Computed values

Within r2SCAN, cubic Co1 Nb1 O6 Pb2 (Fm-3m) (remark: doubtful: the cells may be in different spin or electronic states, so their differences needn't come from the stated change) is found to have a lattice constant a of 7.825 Å, a density of 9.180 g/cm³ and a mean distance to the nearest neighbour of 2.099 Å.
Within r2SCAN, orthorhombic B4 Cr3 (Immm) (-2.4% uniaxial strain along [001]) is found to have a lattice constant a of 2.920 Å, a lattice constant b of 2.941 Å, a lattice constant c of 12.67 Å, a density of 6.080 g/cm³, a mean distance to the nearest neighbour of 1.901 Å and a shortest distance from Cr to its first shell of neighbours of 2.102 Å. When B4 Cr3 (Immm) is measured, a = 2.952, b = 2.986, c = 13.02 Å (diffraction, on the paper's own axes). When unstrained B4 Cr3 (orthorhombic, D7b type, Immm) is measured, the density is 5.8 g/cm³ (calculated from lattice constants).
tetragonal Se1 V2 (P4/nmm) (+1.6% uniaxial strain along [001]) was studied in r2SCAN+D3(BJ), where its lattice constant a equals 3.127 Å, its lattice constant c equals 9.639 Å, its density equals 6.373 g/cm³, its mean distance to the nearest neighbour equals 2.538 Å, its shortest distance from Se to its first shell of neighbours equals 2.505 Å and its longest distance from Se to its first shell of neighbours equals 2.630 Å.
Within r2SCAN, monoclinic As5 S1 Y6 (C2/m) (+3% biaxial strain in the (001) plane) is found to have a lattice constant a of 7.289 Å, a lattice constant b of 12.62 Å, a lattice constant c of 6.964 Å, a density of 5.199 g/cm³, a mean distance to the nearest neighbour of 2.920 Å and a shortest distance from Y to its first shell of neighbours of 2.911 Å.